r2SCAN predicts that V4FeB2P (I4/mcm) has a mean atomic volume of 10.5 Å^3/atom.

r2SCAN predicts that KLiBe2F6 (C2/c, No. 15) has a formation enthalpy of -3.37 eV atom⁻¹.

r²SCAN+U gives Mn2F5 (Cmcm, No. 63) a formation enthalpy of -2.85 eV atom⁻¹.

PBEsol gives YCuSi (P63/mmc, No. 194) a mean atomic volume of 18.0 Å^3/atom. In the lab, it shows a volume of 18.49 Å³/atom (diffraction).

r2SCAN gives Na2MgSiO4 (Pc, No. 7) a mass density of 2.68 g cm⁻³, a decomposition energy (negative if stable) of -9 meV/atom and a cohesive energy (E_coh) of 5.16 eV atom⁻¹.

r2SCAN predicts that Ba2PrNbO6 (P21/c, No. 14) has a mean atomic volume of 16.1 Å^3/atom. Experimentally, Ba2PrNbO6 (P21/c) has a volume of 15.77 Å³/atom (diffraction).

r2SCAN predicts that bismuth orthoniobate (BiNbO4) (P-1, No. 2) has a mean atomic volume of 13.8 Å^3/atom. Experiment gives it a volume of 13.55 Å³/atom (diffraction).

r²SCAN+rVV10 gives LaNCl (C2/m, No. 12) a theoretical minimum direct band gap of 0.76 eV.

r²SCAN+rVV10 predicts that sodium hexabromorhenate(IV) (Na2ReBr6) (Fm-3m, No. 225) has a total magnetic moment per atom of 0.00 μ_B/atom.

r2SCAN gives Y2Fe3Ga3Se12 (P63, No. 173) a mean atomic volume of 26.2 Å^3/atom.

r2SCAN gives TlFe(CO3)2 (R-3, No. 148) a formation enthalpy of -1.43 eV atom⁻¹.

r2SCAN predicts that Ca2PN3 (Cmc21) has a theoretical minimum direct band gap of 2.95 eV.